First-principles data

Calculations on LiLa3Y3Al3Se14 (P3) with evGW0 from r²SCAN yield an evGW0 direct band gap of 3.69 eV. Calculations on Be3GePN5 (P1, triclinic) with evGW0 from r²SCAN yield an evGW0 direct band gap of 6.04 eV. Calculations on Li3Al4AsS6 (R3, rhombohedral) with evGW0 from r²SCAN yield an evGW0 direct band gap of 5.38 eV. Calculations on c-boron phosphide with evGW0 from r²SCAN yield an evGW0 direct band gap of 4.61 eV. Experiment gives BP (F-43m) a smallest direct gap of 4.25 eV (film, photo- and electroreflectance). With evGW0 from r²SCAN, we obtain for CsRbAl6Ge2Sb4 (Pm, monoclinic) an evGW0 direct band gap of 0.89 eV. With evGW0 from r²SCAN, we obtain for zinc blende aluminum nitride an evGW0 direct band gap of 6.52 eV. When AlN (F-43m) is measured, the smallest direct gap is 5.93 eV (film, spectroscopic ellipsometry). Calculations on TeSe (P3221, trigonal) with evGW0 from r²SCAN yield an evGW0 direct band gap of 1.31 eV. Measurements on Se0.5Te0.5 (alloy, P3121) find an optical gap of 0.75 eV (approximate, nominal composition, optical absorption). With evGW0 from r²SCAN, we obtain for BiCd2BF4 (I-4, tetragonal) an evGW0 direct band gap of 2.28 eV. Calculations on ScAsSe2S (P63/m) with evGW0 from r²SCAN yield an evGW0 direct band gap of 2.18 eV. With evGW0 from r²SCAN, we obtain for B3 beryllium telluride an evGW0 direct band gap of 5.18 eV. Measurements on it find a smallest direct gap of 4.1 eV (298 K). With evGW0 from r²SCAN, we obtain for BaCaMgTe3 (barium calcium magnesium telluride) (R3m, rhombohedral) an evGW0 direct band gap of 3.01 eV. With evGW0 from r²SCAN, we obtain for Co2Al4O9 (cobalt aluminum oxide) (P-3c1, trigonal) an evGW0 direct band gap of 4.03 eV. Calculations on ZnAlON (R3m, rhombohedral) with evGW0 from r²SCAN yield an evGW0 direct band gap of 4.61 eV. Calculations on Be2PN3 (Pnma, orthorhombic) with evGW0 from r²SCAN yield an evGW0 direct band gap of 7.28 eV. With evGW0 from r²SCAN, we obtain for Ge3N4 (P-43m) an evGW0 direct band gap of 3.61 eV. With evGW0 from r²SCAN, we obtain for ZnGa2GeN4 (Pmn21, orthorhombic) an evGW0 direct band gap of 3.64 eV. In the lab, ZnGa2GeN4 (alloy, P63mc) shows a band gap of 3.02 eV. Calculations on Ge3SiO8 (P-4, tetragonal) with evGW0 from r²SCAN yield an evGW0 direct band gap of 8.19 eV. With evGW0 from r²SCAN, we obtain for Al2SiCN2 (Cmc21, orthorhombic) an evGW0 direct band gap of 5.75 eV. Calculations on AgCd2AlS4 (silver cadmium aluminum sulfide) (I-42m, tetragonal) with evGW0 from r²SCAN yield an evGW0 direct band gap of 2.93 eV. Calculations on BeGeP2 (I-42d) with evGW0 from r²SCAN yield an evGW0 direct band gap of 2.17 eV. With evGW0 from r²SCAN, we obtain for tetragonal YLF an evGW0 direct band gap of 13.07 eV. In experiments on LiYF4 (I41/a), the optical gap is 10.7 eV (single crystal, reflection spectra). Calculations on YAlSe2S (Pnma, orthorhombic) with evGW0 from r²SCAN yield an evGW0 direct band gap of 3.10 eV. With evGW0 from r²SCAN, we obtain for gallium selenide (GaSe) (P-3m1, trigonal) an evGW0 direct band gap of 2.03 eV. In experiments on GaSe (2H epsilon layered hexagonal, P-6m2), the smallest direct gap is 2.02 eV (300 K, optical absorption). With evGW0 from r²SCAN, we obtain for zinc blende beryllium sulfide (F-43m, cubic) an evGW0 direct band gap of 7.77 eV.